DFT results

A neutral Pd vacancy (site 2 of 3) in La2Pd4Zn3In (P-4m2) (30-atom cell, from the pure elements) was studied in vdW-DF (remark: doubtful: it includes the strain energy of another functional's geometry), where its E_form equals 0.73 eV.
The point defect Si_{P} in a sheet of GeP (substituted fraction x = 1/18) was studied in DFT (r2SCAN) (remark: doubtful), where its E_vac − E_VBM equals 5.71 eV.
F6GaH6InN2 (Cm, No. 8) was studied in PBEsol+D3(BJ), where its average volume per atom equals 9.5 A^3/atom.
CsRbPdSe2 (C2/m) was studied in BEEF-vdW, where its Debye temperature (elastic) equals 156.6 K.
A sheet of Se2Ta (R-3m, No. 166) (3 layers thick) was studied in HSE06+D3(BJ), where its vacuum work function equals 4.75 eV. As measured, Se2Ta (P63/mmc) has a work function of 5.5 eV (film, 4 layers, in-situ ultraviolet photoemission).
an In2IrO6(001) slab (P42/mnm, No. 136) (19.7-Å-thick slab) was studied in hybrid DFT (HSE06), where its E_vac − E_VBM equals 5.52 eV.
Within MACE-MPA-0 (machine-learned potential), AlCo4Ti5 (P4/mmm, No. 123) is found to have a Voigt–Reuss–Hill shear modulus of 49.34 GPa, an E_VRH of 133.7 GPa, an elastic constant C11 of 210.2 GPa, an elastic constant C12 of 104.8 GPa, an elastic constant C13 of 135.2 GPa and an elastic constant C33 of 214.5 GPa.
FeHf2PtSb2 (I-42d, No. 122) was studied in vdW-DF-cx, where its directionally averaged hole effective mass (harmonic mean) equals 1.212 mₑ.
The (110) surface of IrCo4Al5 (P4/mmm) (8.1 Å film) was studied in hybrid DFT (HSE06) (remark: doubtful: it includes the strain energy of another functional's geometry), where its surface energy per unit area equals 2.43 J m⁻².
The point defect Ga_{Sn} in a sheet of S4SnZr (substituted fraction x = 1/6) was studied in hybrid DFT (HSE06), where its theoretical widest DOS gap near the Fermi level EF equals 1.237 eV and its theoretical E_LUMO − E_HOMO equals 0.000 eV.
Within DFT (LDA), a neutral I vacancy in Rb2MnI6 (Fm-3m) (36-atom cell, from the pure elements) (remark: doubtful: it includes the strain energy of another functional's geometry) is found to have an E_form of 1.10 eV.
Within r²SCAN+rVV10, Ca2Ni2Zn (Immm, No. 71) is found to have a N(E) within ~0.4 eV of EF of 0.514 states/eV per atom.